compound & symmetry & method & mean atomic volume [Å³/atom] & measured \\
\hline
rock-salt HfN & Fm-3m & PBEsol & 11 & volume = 11.53 Å³/atom (diffraction) \\